According to DFT-PBEsol, an ultrathin sheet of Sc<sub>4</sub>COCl<sub>4</sub> has a density of states within about 0.2 eV of the Fermi level of 0.297 states/eV per atom.
According to rVV10, AlB<sub>3</sub>N<sub>4</sub> [C2/m] (ε<sub>biax</sub> = -1% in the (001) plane) (remark: doubtful: the cell may not be fully relaxed) has a mean electron mass of 0.91 m_e.
According to DFT-PBE, Ca<sub>2</sub>ZrHfO<sub>6</sub> [P4/mmm] (remark: without LO-TO splitting) has a top optical phonon of 842 cm-1.
According to DFT-PBE, Ga<sub>4</sub>AlAs<sub>5</sub> [Cm] (+1% strain applied along the [010] axis) has a longest distance from Al to its first shell of neighbours of 2.493 Å and a mean transverse strain of -0.235 %.
According to DFT-r2SCAN, Y<sub>2</sub>CdS<sub>4</sub> thiospinel (ε<sub>biax</sub> = -1.5% in the (001) plane) has a lowest optical phonon at the zone centre (negative if imaginary) of 57.63 cm⁻¹, a mean electronic relative permittivity of 5.556 and a long-wavelength refractive index (mean over directions) of 2.357.
According to r2SCAN+rVV10, Ga<sub>2</sub>InB<sub>3</sub>As<sub>6</sub> [P3m1] has a density of states within about 0.4 eV of the Fermi level of 0.372 states/eV per atom.
At the DFT-PBEsol level, Hg<sub>2</sub>Mn<sub>3</sub>O<sub>8</sub> [C2/m] shows a mean electron mass of 1.35 m_e.
According to RPBE, 6H-ZnSe [P6<sub>3</sub>mc] (+1.5% strain applied along the [1-100] axis) has a mean electron mass of 0.11 m_e. In the lab, unstrained ZnSe (F-43m) shows an electron mass of 0.17 m_e.
According to DFT-PBEsol, Mg<sub>2</sub>CdZnO<sub>4</sub> [P3m1] (P3m1 configuration, 40% heteroatomic pairs) has a lattice constant a of 3.325 Å, a lattice constant c of 10.78 Å, a density of 4.673 g/cm³ and a mean distance to the nearest neighbour of 1.993 Å.
At the DFT-PBEsol level, MnFePdPt [Pmm2] (at the lattice parameters of MnFePdNi) shows a density of states within about 0.2 eV of the Fermi level of 1.153 states/eV per atom, a mean Fermi velocity of 2.703 10⁵ m/s, a spin polarisation near the Fermi level of 5.69 % and a largest spin moment on one atom of 2.988 μB.
According to DFT-PBEsol, HfCo<sub>2</sub> [Fd-3m] has a density of states within about 0.2 eV of the Fermi level of 1.325 states/eV per atom, a spin polarisation near the Fermi level of -0.04 % and a largest spin moment on one atom of 0.234 μB.
At the GW (G0W0 from PBE) level, löllingite-type RuAs<sub>2</sub> (+1.5% strain applied along the [010] axis) shows a calculated smallest direct gap of 1.090 eV.
According to AM05, FeBO<sub>3</sub> [R-3c] (at the lattice parameters of ScBO<sub>3</sub>) has a largest spin moment on one atom of 4.064 μB. Experiment gives unstrained FeBO3 (R-3c) an ordered moment of 4.7 μB (for Fe, 77 K).
At the MACE-MPA-0 (machine-learned potential) level, trigonal ordered CdS0.25Se0.25Te0.5 [P3m1, no. 156] (+1.5% (0001) biaxial strain, out-of-plane dimension fixed) shows an energy relative to the unstrained cell of 3.848 meV/atom and a mean in-plane stress, positive in tension of 1.221 GPa.
According to DFT-PBE, Sc<sub>5</sub>Ru<sub>3</sub> [P6<sub>3</sub>/mcm] has a density of states within about 0.4 eV of the Fermi level of 0.727 states/eV per atom.
According to DFT (LDA), Ga<sub>5</sub>AlAs<sub>6</sub> [P31m] has a hole mass (harmonic mean over directions) of 0.113 m_e.